SrTiO3 (Amm2), -0.8% uniaxial strain along [100] by DFT-PBEsol (remark: without LO-TO splitting) -> highest Γ-point phonon frequency 550 cm⁻¹; vs expt.: unstrained SrTiO3 (cubic perovskite, Pm-3m): highest zone-centre phonon = 544 cm⁻¹ (single crystal, 300 K, infrared ellipsometry)
tetragonal Sr2HfPbO6 (P4/mmm) by MACE-MPA-0 (machine-learned potential) -> elastic stiffness c44 64.88 GPa
rhombohedral NaGaSTe (R3m) by DFT-PBEsol -> ΔHf -0.65 eV/atom
orthorhombic TaTiSi2 (Cmmm), -3% biaxial strain in the (001) plane, other dimensions held by DFT-PBE -> electronic density of states near the Fermi level (within about 0.2 eV) 0.524 states/eV per atom, E_strain 30.45 meV/atom, average of the two in-plane principal stresses (tension taken as positive) -10.80 GPa